MgBi<sub>2</sub>GeO<sub>6</sub> in R3, #146
functional: r²SCAN
average volume per atom: 12.1 Å^3/atom

Pd<sub>7</sub>Cs<sub>2</sub>Sb<sub>2</sub> in P321, #150
functional: r2SCAN+rVV10
average volume per atom: 28.2 Å^3/atom

lead metagermanate (PbGeO<sub>3</sub>) in R-3, #148
functional: vdW-DF3-opt2
average volume per atom: 15.4 Å^3/atom
experiment: PbGeO3 (P2/c): volume 15.95 Å³/atom (diffraction)

tungsten trioxide (WO<sub>3</sub>) in I-42d, #122
functional: r2SCAN+rVV10
average volume per atom: 16.7 Å^3/atom
experiment: WO3 (P21/c): volume 13.24 Å³/atom (diffraction)